First-principles data

When GaAl4AsSb4 (space group Cm) is calculated with GGA-PBEsol, the cell volume per atom is 27.8 A^3/atom.
When LiAu2F6 (space group P321) is calculated with GGA-PBEsol, the formation enthalpy is -1.28 eV atom⁻¹.
When Cu6NAsBi2 (space group Fm-3m) is calculated with r2SCAN meta-GGA, the mass density is 8.940 g/cc, the average nearest-neighbor distance ⟨d_NN⟩ is 2.224 Å, the unit cell dimension a is 8.706 Å and the average distance from the Cu site to its first coordination shell is 1.952 Å.
When tetragonal Mo₂IrCo (space group P4/mmm) is calculated with r2SCAN meta-GGA, the Debye temperature derived from elastic moduli is 468.6 K.
We ran r2SCAN meta-GGA on monoclinic In₂Ga₂GeO₈ (space group C2/m) ((001)-plane biaxial strain: -3%) and found that its cell volume per atom is 12.1 A^3/atom.
We ran PET-OMat-S (machine-learned potential) on NiAs-type PtSn and found that its G_VRH is 38.94 GPa, its VRH Young's modulus is 105.5 GPa, its C11 is 150.0 GPa, its C12 is 106.7 GPa, its C13 is 84.12 GPa and its C33 is 255.8 GPa.
We ran GGA-PBEsol on cubic Ba₂CrNbO₆ (space group Fm3̄m) (uniaxial strain ε = -0.8% along [111]) (remark: not the ground state) and found that its unit cell dimension a is 7.976 Å, its mass density is 6.748 g/cc, its average nearest-neighbor distance ⟨d_NN⟩ is 2.156 Å, its min. Ba–1NN distance is 2.809 Å, its longest Ba–neighbour distance in the first coordination sphere is 2.829 Å and its avg. transverse strain ε_T is 0.198 %. In experiments on unstrained Ba2CrNbO6 (Fm-3m), a = 8.055 Å (powder, Rietveld refinement).
We ran OFR2 on hexagonal HfMnC (space group P6̄2m) and found that its calculated energy gap is 0.00 eV.